Q: What does r2SCAN give for MgCo2O4 (Pmmn)?
A: The distance from Mg to its farthest first-shell neighbor is 2.188 Å.

Task: estimate the LDA result for TaSF2 (P4/mmm) (+2% isotropic strain within the (001) plane).
Answer: average volume per atom 19.3 A^3/atom

Q: What does r2SCAN give for Cu4SnSiO8 (P2/m)?
A: The electronic DOS in a window of about ±0.4 eV centered on the Fermi energy is 0.492 states/eV per atom.

Q: What does LDA (VWN) give for rock-salt YN (Fm-3m) (remark: doubtful: the gap is so narrow that the bands may be crossed or inverted)?
A: The calculated minimum direct band gap is 0.421 eV.
Experiment gives it a smallest direct gap of 1.45 eV (powder, optical absorption edge).

Q: What does PBE give for Pb2Mn2PAs (P4mm) (on the lattice of Na2Mn2PAs)?
A: The average nearest-neighbor distance is 2.562 Å and the avg. NN distance at the Pb site (13 neighbors) is 3.292 Å.

Task: estimate the Stillinger-Weber (force field) result for ordered Hg0.25Zn0.75Se0.5Te0.5 (P3m1).
Answer: second-order elastic constant C44 19.65 GPa, ν_VRH 0.337, longitudinal wave speed c_L in a polycrystal 3.846 km/s, transverse elastic wave velocity in the polycrystal 1.905 km/s and Debye temperature derived from elastic moduli 213.5 K

Q: What does PBE+D3(BJ) give for WMoSe3Te (P3m1) (at 4.5 GPa)?
A: The ΔV/V_0 is -6.545 %.

Q: What does PBEsol give for CuCd3 (Pm-3m)?
A: The second-order elastic constant C44 is 20.19 GPa, the ν_VRH is 0.396, the longitudinal wave speed c_L in a polycrystal is 3.375 km/s, the transverse elastic wave velocity in the polycrystal is 1.402 km/s and the Debye temperature derived from elastic moduli is 180.9 K.